DFT results

Ba2ScNbO6 in Pmm2, no. 25 by GGA-PBEsol → V/N 13.9 Å3/atom
Hf3N2 in R3m, no. 160 by GGA-PBEsol → V/N 13.6 Å3/atom
Ga2NP in R3m, no. 160 by GGA-PBE → V/N 16.2 Å3/atom
BiSbO4 in Cmmm, no. 65, +2.4% uniaxial strain along [010] by TPSS → V/N 14.8 Å3/atom; vs measured: unstrained BiSbO4 (C2/c): volume = 12.86 Å³/atom (293 K, diffraction)